PBE0 gives β-Mn2V2O7 in C2/m (+2.4% uniaxial strain along [010]) a highest spin moment of any atom of 4.485 Bohr magnetons. As measured, unstrained Mn2V2O7 (alpha, triclinic, P-1) has an ordered moment of 5.19 μB (single crystal, for Mn, 4 K, single-crystal neutron diffraction refinement). PBE gives cadmium mercury zinc telluride (Cd3HgZn2Te6) in P3m1, no. 156 (4.5 GPa) an electron effective mass m* of 0.06 m_0.